compound & space group & system & method & remark & result & lab value \\
\hline
LaRu$_{2}$AsP & I4mm & - & r²SCAN & - & electronic DOS in a window of about ±0.2 eV centered on the Fermi energy 0.510 states/eV per atom & - \\
CuZrP$_{2}$ & P4/nmm & - & mBEEF & - & electronic DOS in a window of about ±0.2 eV centered on the Fermi energy 0.307 states/eV per atom & - \\
rocksalt InAs & Fm$\bar{3}$m & at a pressure of 1 GPa & MS1 & - & electronic DOS in a window of about ±0.2 eV centered on the Fermi energy 0.544 states/eV per atom; average Fermi velocity 8.736 10⁵ m/s & - \\
Ni7Ag2 & P-62m & on the lattice of Ni7Cu2 & r²SCAN & - & electronic DOS in a window of about ±0.2 eV centered on the Fermi energy 1.052 states/eV per atom; near-E$_{F}$ spin polarization -74.47 %; highest spin moment of any atom 0.810 μB & - \\
SrAuZn$_{2}$Ga & I4mm & - & MGGAC & - & electronic DOS in a window of about ±0.2 eV centered on the Fermi energy 0.447 states/eV per atom & - \\
Hf4NbC4 & I4/m & -1% biaxial strain in the (001) plane & TPSS & - & electronic DOS in a window of about ±0.2 eV centered on the Fermi energy 0.451 states/eV per atom & - \\
MgTi$_{2}$TaO$_{6}$ & R3 & -1.6% (0001) biaxial strain & PBEsol & doubtful: the average over energy may be far from the value at the Fermi level itself, and can even change the other way & electronic DOS in a window of about ±0.2 eV centered on the Fermi energy 0.445 states/eV per atom & - \\
Ti3Mo5 & P4/mmm & +1.2% biaxial strain in the (110) plane & r²SCAN+SOC & - & electronic DOS in a window of about ±0.2 eV centered on the Fermi energy 1.058 states/eV per atom; strain energy per atom 3.373 meV atom⁻¹; direction-averaged in-plane stress σ$_{ip}$ (positive for tension) 2.626 GPa & - \\
Ba$_{2}$IrCuZn$_{4}$ & Amm2 & - & PBEsol & - & electronic DOS in a window of about ±0.2 eV centered on the Fermi energy 0.506 states/eV per atom & - \\
Cr2AlC MAX phase & P63/mmc & - & HSE06 & - & electronic DOS in a window of about ±0.2 eV centered on the Fermi energy 0.307 states/eV per atom; isotropic shear modulus μ (Hill approximation) 164.3 GPa; VRH Young's modulus 394.7 GPa; elastic stiffness constant C$_{11}$ 437.9 GPa; elastic stiffness constant C$_{12}$ 111.4 GPa; elastic stiffness constant C$_{13}$ 121.2 GPa & shear modulus 121 GPa (ceramic), Young's modulus 288 GPa \\
CoAu$_{2}$In$_{2}$ & P$\bar{3}$m1 & - & PBEsol & - & electronic DOS in a window of about ±0.2 eV centered on the Fermi energy 1.050 states/eV per atom; near-E$_{F}$ spin polarization -71.76 %; highest spin moment of any atom 1.558 μB & - \\
Ti$_{5}$ZnGa$_{2}$ & I4/mmm & - & WC & - & electronic DOS in a window of about ±0.2 eV centered on the Fermi energy 0.968 states/eV per atom & - \\
Al & Fm-3m & - & r²SCAN+D4 & - & electronic DOS in a window of about ±0.2 eV centered on the Fermi energy 0.346 states/eV per atom; average Fermi velocity 15.38 10⁵ m/s & - \\
WPt3 & Pm-3n & - & HSE06 & - & electronic DOS in a window of about ±0.2 eV centered on the Fermi energy 0.234 states/eV per atom & - \\
Ti$_{2}$PtSe$_{6}$ & C2/m & - & r²SCAN+D3(BJ) & - & electronic DOS in a window of about ±0.2 eV centered on the Fermi energy 0.094 states/eV per atom & - \\
NbNi$_{2}$Al$_{5}$ & I4/mmm & - & SCAN+rVV10 & - & electronic DOS in a window of about ±0.2 eV centered on the Fermi energy 0.265 states/eV per atom & - \\
hexagonal NbB$_{2}$ & - & +2.4% (10$\bar{1}$0) biaxial strain & WC & - & electronic DOS in a window of about ±0.2 eV centered on the Fermi energy 0.378 states/eV per atom; average Fermi velocity 7.651 10⁵ m/s & - \\
PbHgSe2 & Amm2 & - & LDA & - & electronic DOS in a window of about ±0.2 eV centered on the Fermi energy 0.363 states/eV per atom; average Fermi velocity 3.894 10⁵ m/s & - \\
Nb3Cu & P4/nmm & - & PBEsol & - & electronic DOS in a window of about ±0.2 eV centered on the Fermi energy 0.880 states/eV per atom & - \\
Pd$_{3}$Pt$_{2}$Ni$_{3}$ & R3m & - & r²SCAN & - & electronic DOS in a window of about ±0.2 eV centered on the Fermi energy 0.599 states/eV per atom; near-E$_{F}$ spin polarization -31.45 %; highest spin moment of any atom 1.077 μB & - \\
VIn$_{2}$AlO$_{6}$ & R3 & - & LDA & - & electronic DOS in a window of about ±0.2 eV centered on the Fermi energy 0.595 states/eV per atom; near-E$_{F}$ spin polarization 98.62 %; highest spin moment of any atom 1.776 μB & - \\
Fe$_{2}$Co$_{2}$Si & R$\bar{3}$m & - & r²SCAN & - & electronic DOS in a window of about ±0.2 eV centered on the Fermi energy 0.466 states/eV per atom; near-E$_{F}$ spin polarization -27.26 %; isotropic shear modulus μ (Hill approximation) 107.2 GPa; VRH Young's modulus 273.5 GPa; elastic stiffness constant C$_{11}$ 388.6 GPa; elastic stiffness constant C$_{12}$ 132.1 GPa & - \\
NbAu$_{5}$ & Cmmm & - & r²SCAN & - & electronic DOS in a window of about ±0.2 eV centered on the Fermi energy 0.802 states/eV per atom & - \\
Hf$_{3}$S$_{4}$Te$_{2}$ & P3m1 & - & LDA & - & electronic DOS in a window of about ±0.2 eV centered on the Fermi energy 0.259 states/eV per atom & - \\
In$_{2}$BiSb & P2$_{1}$/m & ε$_{biax}$ = +1.5% in the (100) plane, all other strains zero & MS-PBEl & doubtful & electronic DOS in a window of about ±0.2 eV centered on the Fermi energy 0.333 states/eV per atom & - \\
PdAg$_{2}$Se & Cmcm & -1.5% (001) biaxial strain & PBEsol & - & electronic DOS in a window of about ±0.2 eV centered on the Fermi energy 0.145 states/eV per atom; strain energy per atom 3.269 meV atom⁻¹; direction-averaged in-plane stress σ$_{ip}$ (positive for tension) -2.018 GPa & - \\
MgNiGe$_{2}$ & Cmcm & - & HSE06 & - & electronic DOS in a window of about ±0.2 eV centered on the Fermi energy 0.217 states/eV per atom & - \\
Mo$_{3}$Au & Pm$\bar{3}$n & - & r²SCAN & - & electronic DOS in a window of about ±0.2 eV centered on the Fermi energy 0.722 states/eV per atom; isotropic shear modulus μ (Hill approximation) 69.80 GPa; VRH Young's modulus 192.1 GPa; elastic stiffness constant C$_{11}$ 467.0 GPa; elastic stiffness constant C$_{12}$ 153.3 GPa; elastic stiffness constant C$_{44}$ 37.74 GPa & - \\
TaSSe & - & sheet & PBEsol & - & electronic DOS in a window of about ±0.2 eV centered on the Fermi energy 0.806 states/eV per atom & - \\
CaCo$_{2}$As$_{2}$ & I4/mmm & - & HSE06 & - & electronic DOS in a window of about ±0.2 eV centered on the Fermi energy 0.287 states/eV per atom; near-E$_{F}$ spin polarization 7.23 %; highest spin moment of any atom 1.085 μB & ordered moment 0.37 μB (for Co, 10 K, saturation magnetisation) \\
BaMgIn3 & I-4m2 & - & PBEsol & - & electronic DOS in a window of about ±0.2 eV centered on the Fermi energy 0.322 states/eV per atom & - \\
Hf$_{6}$AlGaN$_{2}$ & Amm2 & uniaxial strain ε = +0.8% along [001] & PBEsol & - & electronic DOS in a window of about ±0.2 eV centered on the Fermi energy 0.471 states/eV per atom; strain energy per atom 0.542 meV atom⁻¹; applied uniaxial stress (σ > 0 for tension) 1.387 GPa & - \\